Calculated properties

Sn2AsPCl2, freestanding sheet / r²SCAN+SOC (remark: doubtful) / electron affinity 4.13 eV
TiTa3C4 in Pmmm, orthorhombic / GGA-PBE / density 12.09 g/cm³ / mean distance to the nearest neighbour 2.209 Å / lattice constant a 3.144 Å / lattice constant b 4.438 Å / lattice constant c 6.285 Å / mean distance from the Ti site to its 6 nearest neighbours 2.212 Å
L12 Co3Pt, at p = 20 GPa / r²SCAN (remark: without LO-TO splitting) / highest zone-center phonon 263 cm⁻¹
In2Ga3AlSb6 in Cm, +3.6% shear strain between [010] and [100] / SevenNet-l3i5 (machine-learned potential) / energy relative to the unstrained cell 2.127 meV/atom / shear stress 0.591 GPa
Ta2WMoP4 in Pmm2, orthorhombic, ε_[100] = -0.5%, uniaxial / r²SCAN / lattice constant a 3.257 Å / lattice constant b 6.511 Å / lattice constant c 5.681 Å / density 10.55 g/cm³ / mean distance to the nearest neighbour 2.477 Å / shortest distance from Mo to its first shell of neighbours 2.465 Å
B6N5P in P-6m2, hexagonal, at p = 8 GPa / PBE0 / calculated smallest direct gap 0.800 eV
Ti3Sn in Pm-3m, cubic, ε_[001] = +0.75%, uniaxial / GGA-PBE (remark: without LO-TO splitting) / highest zone-center phonon 240 cm⁻¹
PbSi9 in I-4 / GFN1-xTB (tight binding) / shear modulus (Hill average) 39.97 GPa / Young's modulus (Hill average) 102.2 GPa / elastic constant C11 121.8 GPa / elastic constant C12 49.33 GPa / elastic constant C13 57.60 GPa
Ta2Co in I4/mcm / GGA-PBE / lattice constant a 6.126 Å / lattice constant c 4.976 Å / density 14.97 g/cm³ / mean distance to the nearest neighbour 2.572 Å / shortest distance from Co to its first shell of neighbours 2.488 Å / longest distance from Co to its first shell of neighbours 2.614 Å; vs lab value: a = 6.116, c = 4.969 Å (diffraction)
HfZrO4 in Pc, monoclinic, (001) biaxial strain, ε∥ = +3%, ε⊥ = 0 / GGA-PBE (remark: doubtful) / hole mass (harmonic mean over directions) 2.362 m_e
β-Si3N4 in P63/m, +1.5% biaxial strain in the (0001) plane / GGA-PBEsol / lattice constant a 7.748 Å / lattice constant c 2.893 Å / density 3.098 g/cm³ / mean distance to the nearest neighbour 1.749 Å / shortest distance from Si to its first shell of neighbours 1.748 Å / longest distance from Si to its first shell of neighbours 1.760 Å; vs lab value: unstrained Si3N4 (β, P63/m): a = 7.604 Å (X-ray diffraction); unstrained Si3N4 (β, hexagonal, P63/m): density = 3.19 g/cm³ (theoretical density)
AgNiAl3 in R3m / MACE-MPA-0 (machine-learned potential) / volume 15.4 Å³ per atom
TiSiO4 in Cmmm, orthorhombic, ε_[100] = -1.5%, uniaxial / GGA-PBE (remark: doubtful) / mean electronic relative permittivity 5.727
ScNbN2Br2 in P-6m2, hexagonal / RPBE+SOC / density of states within about 0.2 eV of the Fermi level 0.732 states/eV per atom
ScAlGaN3 in P3m1, trigonal / HSE / calculated band gap 2.54 eV
Ba2HgZnO4 in P2, monoclinic, +3% equibiaxial strain in (100) / GGA-PBE / longest distance from Ba to its first shell of neighbours 2.820 Å / strain normal to the (100) plane -2.970 %
Ge5SiP6, sheet, +1.2% biaxial strain in its plane / GGA-PBEsol (remark: doubtful: the k-points may have missed a band edge, or a crossing of bands) / electron effective mass 0.27 electron masses
Li5Sb in R32, rhombohedral, (0001) biaxial strain, ε∥ = +1.6%, ε⊥ = 0 / PET-MAD-S 1.6 (machine-learned potential) / energy relative to the unstrained cell 1.486 meV/atom / mean in-plane stress, positive in tension 0.789 GPa
SnMoO4F2 in Pmmm, orthorhombic / GGA-PBE / longest distance from F to its first shell of neighbours 2.071 Å
WMoSe2Te2 in P-6m2 / r²SCAN+D3(BJ) / electron effective mass 0.44 electron masses
InGaS3 in C2/m / rev-vdW-DF2 / electron effective mass 0.12 electron masses
BaMgSn2O6 in P4/mmm, tetragonal / MACE-MPA-0 (machine-learned potential) / lowest optical phonon at the zone centre (negative if imaginary) -221.8 cm⁻¹
TiTaNbRu3 in Pmm2 / PET-OMAD-S (machine-learned potential) / volume 15.0 Å³ per atom
Si9C in Imm2, orthorhombic, +4.5% [001]/[010] shear strain / LDA / calculated band gap 0.00 eV
TiSnTe in P3m1 / GGA-PBE (remark: without LO-TO splitting) / highest zone-center phonon 273 cm⁻¹
CrMnO4 in Cmmm, -2.25% uniaxial strain along [100] / GGA-PBE / density of states within about 0.2 eV of the Fermi level 0.299 states/eV per atom / spin polarisation near the Fermi level -71.36 % / largest spin moment on one atom 2.179 μB / energy relative to the unstrained cell 6.815 meV/atom / uniaxial stress, positive in tension -10.37 GPa
BN, freestanding sheet, strained +1.6% along both in-plane axes / r²SCAN / electron affinity 0.82 eV
MnFe2 in Fmmm, orthorhombic, -3% equibiaxial strain in (001) / GGA-PBEsol / lattice constant a 2.678 Å / lattice constant b 3.794 Å / lattice constant c 12.14 Å / density 8.975 g/cm³ / mean distance to the nearest neighbour 2.322 Å / shortest distance from Mn to its first shell of neighbours 2.322 Å
TiVCN in R3m, rhombohedral / GGA-PBE / density of states within about 0.2 eV of the Fermi level 0.438 states/eV per atom / mean Fermi velocity 4.131 10⁵ m/s
P2O3 in Fd-3m / PET-OMAD-S+D3(BJ) (machine-learned potential) / volume 15.7 Å³ per atom; vs lab value: P2O3 (P21/m): volume = 16.60 Å³/atom (diffraction)
In2TeSe in P4/mmm, tetragonal, at p = 6 GPa / MACE-MPA-0 (machine-learned potential) / volume 22.6 Å³ per atom
Sn4ZnSe5 in I4/mmm, tetragonal, at p = 3 GPa / LDA / density of states within about 0.2 eV of the Fermi level 0.120 states/eV per atom